Computed values

HSE06 predicts that HoRbSe₄ [P4/nbm] (remark: 4f levels left out) has a calculated direct band gap of 2.09 eV. HSE06 predicts that C10H9I3N2 [P-1] has a calculated direct band gap of 2.15 eV, a calculated SOC-corrected band gap of 1.98 eV and a calculated smallest direct gap including spin–orbit coupling (SOC) of 2.00 eV. HSE06 gives AsAuBaSr [F4̄3m] a calculated direct band gap of 1.25 eV, a calculated SOC-corrected band gap of 0.80 eV and a calculated smallest direct gap including spin–orbit coupling (SOC) of 1.19 eV. HSE06 gives C₁₃H₁₆Br₂Zr [P1̄] a calculated direct band gap of 2.95 eV and a calculated SOC-corrected band gap of 2.87 eV. HSE06 gives GeO₆Ta₂ [Cc] a calculated direct band gap of 3.35 eV, a calculated SOC-corrected band gap of 3.28 eV and a calculated smallest direct gap including spin–orbit coupling (SOC) of 3.28 eV. HSE06 predicts that F₁₅PrZr₃ [R3m] (remark: 4f levels left out) has a calculated direct band gap of 8.35 eV. HSE06 gives Ba₂NpRbS₅ [Immm] a calculated direct band gap of 1.49 eV. HSE06 predicts that Ag₂H₆Rb₂Sr [R3̄m] has a calculated direct band gap of 3.21 eV and a calculated SOC-corrected band gap of 2.79 eV. HSE06 predicts that Cs₃GaP₂ [P2₁/c] has a calculated direct band gap of 1.82 eV and a calculated SOC-corrected band gap of 1.80 eV. HSE06 gives BrCa₈P₅ [I4̄] a calculated direct band gap of 2.45 eV and a calculated SOC-corrected band gap of 2.43 eV. HSE06 predicts that LaSe₂ [P2₁/c] has a calculated direct band gap of 1.24 eV and a calculated SOC-corrected band gap of 0.66 eV. Experiment gives LaSe2 (P21/c) a band gap of 1.06 eV (film, optical transmission). r2SCAN+rVV10 predicts that C13H17NO3 [P-1] has a calculated direct band gap of 4.24 eV. r2SCAN+U predicts that Ba₃Mo₂O₉Ti [C2] has a calculated direct band gap of 1.19 eV. r2SCAN+rVV10 predicts that Br₅Cs₂Cu [I4mm] has a calculated direct band gap of 0.57 eV. HSE06 gives Cl₄I₂Rb₂W [I4/mmm] a calculated direct band gap of 1.40 eV. HSE06 predicts that B₄EuO₇ [Pmn2₁] has a calculated direct band gap of 4.83 eV. r²SCAN predicts that KO₈ [P1] has a calculated direct band gap of 0.30 eV. HSE06 predicts that Ag3ZnF6 [P21/c] has a calculated direct band gap of 1.65 eV. r2SCAN+rVV10 predicts that NaSH·H₂O [C2/m] has a calculated direct band gap of 4.05 eV. r²SCAN gives LiO₆Rb₃Se₂ [P3̄m1] a calculated direct band gap of 4.54 eV. HSE06 gives Cd₂CsF₇Li₂ [Imm2] a calculated direct band gap of 6.94 eV and a calculated SOC-corrected band gap of 5.61 eV. HSE06 predicts that orthorhombic MnO₃Tm (remark: 4f levels left out) has a calculated direct band gap of 1.96 eV. HSE06 gives C₁₃H₁₄N₆O₆ [P1̄] a calculated direct band gap of 4.13 eV and a calculated SOC-corrected band gap of 4.12 eV. r2SCAN+rVV10 predicts that K3CeAc2S6 [C2/m] has a calculated direct band gap of 1.06 eV and a calculated SOC-corrected band gap of 1.01 eV.